Computed values

compound  symmetry  system  measured  functional  remark  result
spinel CdGa₂O₄  Fd3̄m, No. 227  -  band gap = 3.5 eV (powder, diffuse reflectance)  HSE  -  calculated largest Eg near the Fermi energy 3.167 eV; calculated highest occupied to lowest unoccupied eigenvalue gap 3.167 eV
SnGe2S3Se3  P31m  sheet, 3 layers  -  PBE+D3(BJ)  doubtful: the gap is so narrow that the bands may be crossed or inverted  calculated direct band gap 0.452 eV
cubic InSn  Pm3̄m, No. 221  point defect Zn_In, 1/16 substitution  -  GGA-PBEsol  doubtful  energy of substitution 0.41 eV
monoclinic Ga₅AlN₆  Cm, No. 8  neutral point defect v_Ga (site 4 of 5), simulation box of 36 atoms  -  GGA-PBE  -  mean radial displacement of the defect's first coordination shell (positive outward) 0.197 angstrom; maximum host-atom displacement 0.219 angstrom
monoclinic HfZrO₄ (001) surface  P2₁, No. 4  5.2 Å thick film  -  MACE-MPA-0 (machine-learned potential)  -  surface energy γ 1.95 J/m²
monoclinic Sn₂Ge₂SSe₃  Pm, No. 6  2D sheet, 2-layer-thick film  -  rev-vdW-DF2  doubtful  conduction band minimum below the vacuum level 3.48 eV
Li3Ag  Fm-3m  -  -  GGA-PBE  -  calculated band gap Eg 0.00 eV
Heusler Co₂MnSi  Fm3̄m, No. 225  -  ordered moment = 3.6 μB (L21, for Mn)  GGA-PBE  -  ⟨vF⟩ 5.373 10⁵ m/s; largest single-site spin moment (m_max) 2.825 μB
tetragonal KAu₄Sn₂  I4/mcm, No. 140  point defect La_K, 1/4 substitution  -  r²SCAN  doubtful  energy of substitution -0.85 eV
triclinic Si₃GeCSn  P1, No. 1  -  -  PET-OMat-S (machine-learned potential)  -  average volume per atom 19.1 Å3/atom
WSSe  P-3m1  sheet, 4 layers  WSSe (P3m1): optical gap = 1.9 eV (film, 1 layer, 0 K, photoluminescence)  GGA-PBE  -  calculated band gap Eg 0.86 eV
rhombohedral In₂AlGaO₆  R3, No. 146  -  -  GGA-PBE  -  density ρ 6.367 g/cm^3; average nearest-neighbor distance ⟨dNN⟩ 1.974 angstrom; average distance d_avg from Al to the 6 nearest atoms 1.965 angstrom; average distance d_avg from Ga to the 6 nearest atoms 2.050 angstrom